Computed values

We ran r²SCAN on Pd4AgInSi in P4/mmm and found that its D_calc is 10.04 g/cm^3, its energy relative to the most stable decomposition products is 6 meV per atom, its cohesive energy Ec is 4.30 eV/atom and its N(EF) is 0.18 per eV per atom.

As measured, RbGeCl3 (P21/m) has an optical gap of 3.9 eV (powder, UV-visible absorption edge). We ran HSE on RbGeCl₃ in P2₁/m, monoclinic and found that its calculated smallest direct band-gap energy Eg,dir is 4.68 eV.

When CdZr(AsO₄)₂ in I4̄m2, tetragonal is calculated with HSE, the E_form is -1.85 eV/atom.

We ran the Wannier-Mott model (on r2SCAN's masses and permittivity) on tetragonal CsAuI₃ perovskite in I4/mmm, tetragonal and found that its a_exc (Wannier-Mott) is 54.1 Å and its Wannier-Mott exciton binding energy is 0.013 eV.

Experimentally, NaCoO2 (R-3m) has a highest zone-centre phonon of 586.4 cm⁻¹ (alpha, three-layer hexagonal cell, powder, 300 K, Raman). When O3-type NaCoO₂ is calculated with r²SCAN, the maximum phonon frequency ω_max at the Gamma point (no NAC) is 600 1/cm, the ν (strongest IR line) is 548 1/cm, the relative contribution of the strongest band to the total infrared intensity is 80 %, the IR intensity of the strongest mode is 1230 km/mol per formula unit and the ΣI_IR/V (all modes) is 41.29 km/mol per Å³.

We ran r²SCAN on LiBiTi₂O₆ in R3, rhombohedral and found that its E_form is -2.64 eV/atom.

We ran r²SCAN on BaAuGa in P6̄m2, hexagonal and found that its E_form is -0.67 eV/atom.

When KH₂PO₃S in Cm, monoclinic is calculated with r²SCAN, the calculated E_gap is 5.26 eV.